Calculated properties

* (11-20)-oriented ordered AlP0.75As0.25 surface in No. 160, 3.9 Å thick layer: LDA EA 3.95 eV
* Sc6InN7 in No. 12, point defect V_Sc⁰ (site 1 of 3), 28 atoms per supercell: GGA-PBEsol (remark: doubtful) net magnetic moment of the simulation cell (spin only) 0.181 Bohr magnetons, maximum site-projected spin moment 0.044 Bohr magnetons
* (11-20)-oriented ordered W0.5Mo0.5N surface in No. 156, 4.2 Å thick layer: LDA average nearest-neighbor distance 2.047 angstrom, height difference between the highest and lowest nuclei in the film 2.686 angstrom, shortest nearest-neighbor distance 2.006 angstrom
* CsNiCl3-type CsCdBr3: GGA-PBE cell volume per atom 37.3 Å³/atom [expt.: CsCdBr3 (P63mc): volume 34.87 Å³/atom (293 K, diffraction)]
* RuPtCu2Al8 in No. 21, point defect Pt_Cu⁰ (next to 8 Al and 2 Ru), 36 atoms per supercell, pure elements as reference: PET-OMat-S (machine-learned potential) defect formation energy -1.34 eV
* alpha-PbO2-type TiO2: HSE calculated band gap 4.13 eV [expt.: TiO2 (Pbcn): band gap 3.18 eV (powder, nanostructure, valence-loss EELS and UV-VIS diffuse reflectance)]
* SbI4 in No. 74, point defect Pb_Sb, 1 of 6 replaced: PBEsol+D3(BJ) (remark: doubtful: it includes the strain energy of another functional's geometry) substitution energy -0.34 eV
* (11-20)-oriented Mg3P2 surface in No. 164, 8.3 Å thick layer: HSE06@PBE calculated band gap 1.62 eV [expt.: bulk Mg3P2 (Ia-3): band gap 1.6 eV (approximate value)]
* Zn2Al5 in No. 12: GGA-PBE shortest nearest-neighbor distance 2.790 angstrom
* tetragonal AgI in No. 129: PBE+D4 cell volume per atom 30.0 Å³/atom [expt.: AgI (P6mm): volume 34.45 Å³/atom (diffraction)]
* CdSiN2 in R3m, (11-20) surface, 7.9 Å film: MACE-MPA-0 (machine-learned potential) surface energy per unit area 0.40 J m-2
* ordered Ge0.75Si0.25O2 in No. 71, point defect V_O⁰ (site 1 of 3), 36 atoms per supercell: PBE0@PBE calculated maximum bandgap in the neighbourhood of the Fermi energy 3.078 eV, calculated E_LUMO − E_HOMO 3.078 eV
* ordered WSe1.5Te0.5, two-dimensional (2D) nanosheet: HSE06@PBE (remark: doubtful) E_vac − E_VBM 4.92 eV
* MgCuO3 in R-3: LDA+U (remark: doubtful) calculated E_LUMO − E_HOMO 0.000 eV
* (110)-oriented zinc blende BP surface in No. 216, 6.4 Å thick layer: LDA EA 5.37 eV
* (001)-oriented CoPdGeSi surface in No. 4, 14.1 Å thick layer: GGA-PBEsol electron work function 4.71 eV
* Hg2Zn3S2Te3 in Cm, Al substituting for Zn (site 1 of 3), 1 in 9: GGA-PBEsol lattice parameter a 7.337 angstrom, b lattice parameter 4.234 angstrom, c-axis lattice parameter 17.71 angstrom, ⟨d_NN⟩ (dopant site, 4-fold coordination) 2.631 angstrom, per-atom volume change ΔV/V_0 1.121 %
* VOCl in No. 59, two-dimensional (2D) nanosheet, 1L: rev-vdW-DF2 energy of cleavage 0.22 J m-2
* Ca, thin (110)-oriented layer, thickness ~14 Å, Mg replacing the outermost Ca atoms: GGA-PBE calculated band gap 0.00 eV
* (001)-oriented rutile VO2 surface in No. 136, 6.8 Å thick layer: LDA surface energy per unit area 1.67 J m-2
* (110)-oriented ordered Nb0.5Ta0.5Mo surface in No. 225, 6.8 Å thick layer: GGA-PBEsol electron work function 4.69 eV
* ordered Hf0.5Zr0.5N in No. 59: PET-OMAD-S (machine-learned potential) heat of formation -1.93 eV/atom
* Ruddlesden–Popper K2NiF4: r²SCAN calculated maximum bandgap in the neighbourhood of the Fermi energy 3.261 eV, calculated E_LUMO − E_HOMO 3.261 eV
* RbCd4As3 in No. 166, point defect C_As (4-fold site), C doping level: 16.7%: GGA-PBE (remark: doubtful) near-Fermi-level density of states (DOS, window half-width ≈ 0.4 eV) 0.212 states/eV per atom